compound & space group & case & lab value & method & result \\
\hline
rock-salt sodium hydride & - & - & - & PBE0@PBE & theoretical E$_{gap}$ 5.53 eV \\
calcia & - & - & thermal conductivity = 30 W/(m K) (300 K) & PET-OMAD-S (machine-learned potential) & average lattice thermal conductivity at room temperature 19.82 W/mK; average lattice thermal conductivity of the isotopically pure crystal at room temperature 20.46 W/mK \\
α-alane (aluminium hydride) & - & +2% biaxial strain in the (10-10) plane, other dimensions held & unstrained AlH3 (R-3c): optical gap = 3.72 eV (powder, UV-vis diffuse reflectance absorption edge) & DFT-PBEsol & theoretical direct band gap 2.186 eV \\
Al$_{3}$PSb$_{2}$ & P3m1, No. 156 & - & - & DFT-PBEsol & ρ 3.757 g/cc; average nearest-neighbor distance 2.516 Å; unit-cell parameter a 4.194 Å; cell length c 10.31 Å; mean distance between the antimony site and the 4 closest atoms 2.626 Å \\